Computed values

MgPdBr6 in Pnn2 | r2SCAN+rVV10 | calculated band gap: 0.7 eV
BeGeN2 in P-3m1 | r2SCAN+rVV10 | calculated band gap: 3.0 eV [observed: BeGeN2 (Pmc21): band gap = 4.9 eV (powder, diffuse reflectance)]
α-cristobalite AlPO4 | HSE06 | calculated band gap: 7.5 eV [observed: AlPO4 (phase not stated): optical gap = 8.1 eV]
α-Mg2C3 | HSE06 | calculated band gap: 2.4 eV
AlThTe in I4/mmm | PBE | calculated band gap: 0.0 eV
YNb2V2Fe8 in P6/mmm | r²SCAN | calculated band gap: 0.0 eV
Mg2H(BH4)3 in C2 | r²SCAN | calculated band gap: 6.6 eV
PbAlF5 in Cmmm | r2SCAN+rVV10 | calculated band gap: 5.6 eV
CuScS2 in P3m1 | r2SCAN+D4 | calculated band gap: 1.1 eV [observed: band gap = 2.05 eV (powder, diffuse reflection spectroscopy)]
CsRhSnO4 in Pmmn | r2SCAN+rVV10 | calculated band gap: 1.9 eV
Ar2NaSbF6 in Fm-3m | r²SCAN | calculated band gap: 6.1 eV
Ca3BiS3Br3 in R-3m | HSE06 | calculated band gap: 1.5 eV